Calculated properties

We ran PET-OMAD-S (machine-learned potential) on tetragonal Cs2ClBr (P4/mmm, tetragonal) (+3.6% (001) biaxial strain) (remark: without LO-TO splitting) and found that its highest phonon wavenumber at q = 0 (without LO–TO splitting) is 111 1/cm.
When rhombohedral SiSn (R3m, rhombohedral) is calculated with MACE-MPA-0 (machine-learned potential), the lowest zone-centre optic mode frequency (negative when imaginary) is 35.00 1/cm.
Experimentally, SiC (F-43m) has a band gap of 2.2 eV (3C, 298 K). When 3C-SiC is calculated with PBE0@PBE, the computed band gap is 2.92 eV.
Measurements on SnO2 (P42/mnm) find a C12 of 177.2 GPa (cassiterite (rutile structure), 298 K). We ran GGA-PBEsol on cassiterite (SnO2) (remark: doubtful) and found that its c12 is 161.2 GPa.
As measured, TiGa3 (I4/mmm) has a volume of 15.67 Å³/atom (diffraction). We ran GGA-PBE on D022-TiGa3 (I4/mmm) and found that its volume per atom is 16.1 Å³ per atom.
When monoclinic ZnInSiN3 (Cc, monoclinic) (+1.2% (001) biaxial strain) is calculated with GGA-PBEsol, the volume per atom is 12.0 Å³ per atom.
When Ta4Nb3C7 (R-3m) (-1.5% biaxial strain in the (0001) plane) is calculated with PET-MAD-S 1.6 (machine-learned potential), the E_strained − E_unstrained is 5.373 meV atom⁻¹ and the mean in-plane stress (negative in compression) is -5.298 GPa.
When trigonal BAlNP (P3m1, trigonal) is calculated with GGA-PBEsol (remark: without LO-TO splitting), the highest phonon wavenumber at q = 0 (without LO–TO splitting) is 887 1/cm.